Sm2Fe3Ge (samarium iron germanide) (P6_3/mmc, no. 194) by DFT-PBE => lattice parameter a 5.274 Å, cell parameter along the c axis 8.610 Å
Li4AlGa3O8 (lithium aluminum gallium oxide) (P1, no. 1), +2.4% biaxial strain in the (001) plane, other dimensions held by SCAN => theoretical bandgap 4.13 eV
BaTiO3 (P63/mmc), on the lattice of BaMnO3 by rSCAN => theoretical bandgap 1.70 eV [lab value: unstrained BaTiO3 (perovskite, P4mm): band gap 3.22 eV]
Si8C7Ge (Pm, no. 6), +1.2% uniaxial strain along [001] by PET-OMAD-S (machine-learned potential) => mean atomic volume 11.5 Å^3/atom
NiNd6Ge2S14 (P3, no. 143) by DFT-PBE => formation energy from the elements -1.78 eV atom⁻¹
PtZrP2 (P4/nmm) by SevenNet-0 (machine-learned potential) => mean atomic volume 16.5 Å^3/atom
rock-salt PbSe (Fm-3m), at 1 GPa by DFT-PBEsol => mean atomic volume 27.9 Å^3/atom [lab value: PbSe (Fm-3m) at ambient pressure: volume 28.71 Å³/atom (diffraction)]
Cd2Sb2Te5 (P-3m1, no. 164), +1.5% uniaxial strain along [11-20] by PET-OMat-S+D3(BJ) (machine-learned potential) => mean atomic volume 29.6 Å^3/atom